First-principles data

Compound; Symmetry; Case; Theory; Remark; Result; measured
orthorhombic Al4InP5; Imm2, no. 44; +6.75% [100]/[001] shear strain; r²SCANh; -; calculated band gap 2.0 eV; -
tetragonal GaMgNi2; P4/mmm, no. 123; -; PBEsol; -; "elastic constant C13 125.1 GPa; elastic constant C33 150.4 GPa; elastic constant C44 94.70 GPa; Poisson's ratio (Hill average) 0.325; longitudinal speed of sound in a polycrystal 5.427 km/s; transverse speed of sound in a polycrystal 2.762 km/s"; -
monoclinic AlCsTe2; C2/c, no. 15; -; PET-OMAD-S (machine-learned potential); -; "shear modulus (Hill average) 4.71 GPa; Young's modulus (Hill average) 12.35 GPa; Poisson's ratio (Hill average) 0.312; longitudinal speed of sound in a polycrystal 1.986 km/s; transverse speed of sound in a polycrystal 1.038 km/s; elastic Debye temperature 101.5 K"; -
ZnBiAsSe; R3m; -; r²SCAN; without LO-TO splitting; highest zone-center phonon 230 cm⁻¹; -
monoclinic Ag2CdS3SeSn; Cm, no. 8; -; PBEsol; -; volume 25 Å³ per atom; -
tetragonal Al2GaN5Sc2; I-4m2, no. 119; -; r²SCAN; -; calculated smallest direct gap 2.988 eV; -
In3Ga2P2Sb3; R3m; +1% uniaxial strain along [0001], other dimensions held; r²SCAN; -; lowest optical phonon at the zone centre (negative if imaginary) 29.40 cm⁻¹; -
NaNb3O8; C2/c; -; PBEsol; -; static dielectric constant 26; -
rhombohedral Cd3SeTe3Zn; R3m, no. 160; -; LDA; -; formation energy -0.4 eV per atom; -
monoclinic Al3Cd3OS2Sb3; Cm, no. 8; -; MACE-MPA-0 (machine-learned potential); -; bulk modulus 49 GPa; -
tetragonal AgMg4Ti; P4/mmm, no. 123; at the lattice parameters of Mg4ScAg; PBEsol; -; "mean distance to the nearest neighbour 2.933 Å; mean distance from the Ti site to its 12 nearest neighbours 3.099 Å"; -
hexagonal diamond elemental silicon; -; -; WC; -; volume 20 Å³ per atom; Si (Fd-3m): volume 20.02 Å³/atom (300 K, diffraction)
hexagonal HfPTi; P-62m, no. 189; -; PET-MAD-S 1.6 (machine-learned potential); -; formation energy -1.2 eV per atom; -
hexagonal Ag2Rb2SeTe; P-6m2, no. 187; -; PBEsol; -; bulk modulus 29 GPa; -
tetragonal Ga2Ru3Ta; P4/mmm, no. 123; -; r²SCAN+SOC; -; volume 14 Å³ per atom; -
monoclinic GaInNb4; C2/m, no. 12; -; r²SCAN; without LO-TO splitting; highest zone-center phonon 221 cm⁻¹; -
hexagonal CuSn; P6/mmm, no. 191; -; vdW-DF2; -; lowest optical phonon at the zone centre (negative if imaginary) -27.26 cm⁻¹; -
NiNbAl2; P4/mmm; -; PET-OMat-S (machine-learned potential); -; "shear modulus (Hill average) 82.90 GPa; Young's modulus (Hill average) 208.8 GPa; elastic constant C11 229.7 GPa; elastic constant C12 103.6 GPa; elastic constant C13 100.5 GPa; elastic constant C33 234.2 GPa"; -
cubic AlCu2; Fm-3m, no. 225; -; PBEsol; -; calculated band gap 0.0 eV; -
hexagonal Ni2Ti3Zn3; P-62m, no. 189; at the lattice parameters of Ti3Ni2Au3; r²SCAN+rVV10; -; density of states within about 0.2 eV of the Fermi level 0.779 states/eV per atom; -
Ca2ScS3; P-3m1; -; HSE06; -; calculated band gap 0.0 eV; -
CsCl-type cadmium(II) oxide; -; -; r²SCAN; -; formation energy -0.8 eV per atom; CdO (monteponite, Fm-3m): formation enthalpy -61.7 kcal/mol (298 K)
hexagonal AuBa2P2Pd; P-6m2, no. 187; -; rev-vdW-DF2; without LO-TO splitting; highest zone-center phonon 246 cm⁻¹; -
tetragonal HfNiY; P4/nmm, no. 129; -; PET-OMat-S (machine-learned potential); -; "shear modulus (Hill average) 33.17 GPa; Young's modulus (Hill average) 87.94 GPa; elastic constant C11 130.1 GPa; elastic constant C12 62.35 GPa; elastic constant C13 57.46 GPa; elastic constant C33 141.7 GPa"; -
tetragonal NiSiSr; P4/nmm, no. 129; -; HISS+SOC; -; calculated band gap 0.0 eV; -
tetragonal Al2InP2Sb; I-4m2, no. 119; -; PBEsol; -; "transverse speed of sound in a polycrystal 2.979 km/s; elastic Debye temperature 339.1 K"; -
TaCr2S6; C2/m; -; rVV10; -; volume 19 Å³ per atom; -
rhombohedral KMgN3O6; R3, no. 146; -; HSE06; -; calculated smallest direct gap 4.599 eV; -
tetragonal Co4GeNb2Si3Ta2; I-42m, no. 121; -; WC; doubtful: it includes the strain energy of another functional's geometry; formation energy -0.7 eV per atom; -
rhombohedral Al2AsIn2P3; R3m, no. 160; +2% strain along [0001], no Poisson relaxation; mBEEF; -; "energy relative to the unstrained cell 4.158 meV/atom; uniaxial stress, positive in tension 2.896 GPa"; -
trigonal SSe2Sr3; P-3m1, no. 164; -; rSCAN; -; calculated smallest direct gap 3.215 eV; -
tetragonal NiPd2; I4/mmm, no. 139; +3% strain along [001], no Poisson relaxation; OFR2; -; "density of states within about 0.2 eV of the Fermi level 1.227 states/eV per atom; mean Fermi velocity 3.215 10⁵ m/s; spin polarisation near the Fermi level -70.25 %; largest spin moment on one atom 0.938 μB"; -